Calculated properties

Q: What does DFT-r2SCAN give for ZrGe2Si3N8 in Cc?
A: The density is 4.231 g cm⁻³, the mean NN distance is 1.771 Å, the lattice parameter a is 8.055 Å, the b lattice parameter is 14.23 Å, the cell length c is 5.930 Å and the β angle of the conventional unit cell is 91.45 deg.

Q: What does DFT-PBEsol give for aluminum indium sulfide (AlIn3S4) in Cc?
A: The me* is 0.32 m_e.

Q: What does DFT-r2SCAN give for BeCu2GeS4 in Ama2 (remark: doubtful: two programs disagree under PBEsol)?
A: The real refractive index (589 nm) is 3.057.

Q: What does DFT-HSE06 give for sodium hexafluoroaluminate (Na3AlF6) in I4/mmm (at 5 GPa)?
A: The computed min. direct gap is 7.647 eV.

In the lab, Sr3Ru2O7 (I4/mmm) shows a = 3.887, c = 20.732 Å (295 K, powder X-ray diffraction).
Task: estimate the DFT-r2SCAN result for Sr3Ru2O7 in I4/mmm.
Answer: lattice parameter a 3.939 Å, cell length c 20.30 Å, density 6.084 g cm⁻³, mean NN distance 2.121 Å, min. O–1NN distance 1.970 Å and longest O bond length in the first coordination shell 1.993 Å

Q: What does DFT-PBEsol give for intermetallic Ir2ZnAl in P42/mmc?
A: The atomic volume is 13.3 Å³ per atom.

Experimentally, Xe (solid, Fm-3m) has a refractive index of 1.49 (at 488 nm, 60 K).
Task: estimate the GW (G0W0 from HSE06) result for xenon (Xe) in Im-3m.
Answer: strong-absorption onset (α = 10 μm⁻¹) 10.26 eV, 589 nm reflectivity 3.228 %, real refractive index (589 nm) 1.438, extinction coefficient k at 589 nm 0.000, real refractive index (193 nm) 1.528 and extinction coefficient k at 193 nm 0.000

Q: What does MVS give for yttrium manganese tin silicide (YMn2SnSi) in I4mm (uniaxial [110] strain of +2%)?
A: The magnetic moment is 0.00 Bohr magnetons per atom.

Q: What does WC give for Pt3AgRh4 in P2/m?
A: The average DOS within approximately ±0.2 eV of the Fermi level is 1.451 states/eV per atom.

Q: What does DFT-r2SCAN give for tungsten ruthenium cobalt silicide (WRu3CoSi5) in P4mm (-2.4% (001) biaxial strain)?
A: The strain component in the direction normal to (001) is 2.079 %.

Task: estimate the mBEEF result for intermetallic Ni2GaSnAl in P21/m.
Answer: computed bandgap energy 0.00 eV

Q: What does DFT-PBEsol give for Hf2N2Se in P-3m1?
A: The median ħω of optical transitions is 5.154 eV and the relative energy vs. the P63/mmc polymorph is 16.34 meV per atom.

Q: What does DFT-r2SCAN give for F4La2Se2Sr in I4/mmm?
A: The atomic volume is 19.1 Å³ per atom.

Q: What does PBEsol+SOC give for intermetallic Ti4MoIr3 in I4/mmm (with the lattice vectors of Hf4MoIr3)?
A: The average DOS within approximately ±0.2 eV of the Fermi level is 0.602 states/eV per atom.

Q: What does r2SCAN+D3(BJ) give for neon (Ne) in P63/mmc (at 1.5 GPa)?
A: The Voigt–Reuss–Hill shear modulus is 5.72 GPa, the isotropic Young's modulus in the Voigt–Reuss–Hill (VRH) scheme is 15.03 GPa, the second-order elastic constant C11 is 21.75 GPa, the second-order elastic constant C12 is 10.96 GPa and the second-order elastic constant C13 is 7.81 GPa.

Task: estimate the DFT-HSE06 result for yttrium sodium tin sulfide (YNaSn2S4) in P2/m.
Answer: lattice parameter a 6.950 Å, b lattice parameter 4.039 Å, cell length c 7.082 Å, density 4.202 g cm⁻³, mean NN distance 2.803 Å and β angle of the conventional unit cell 108.3 deg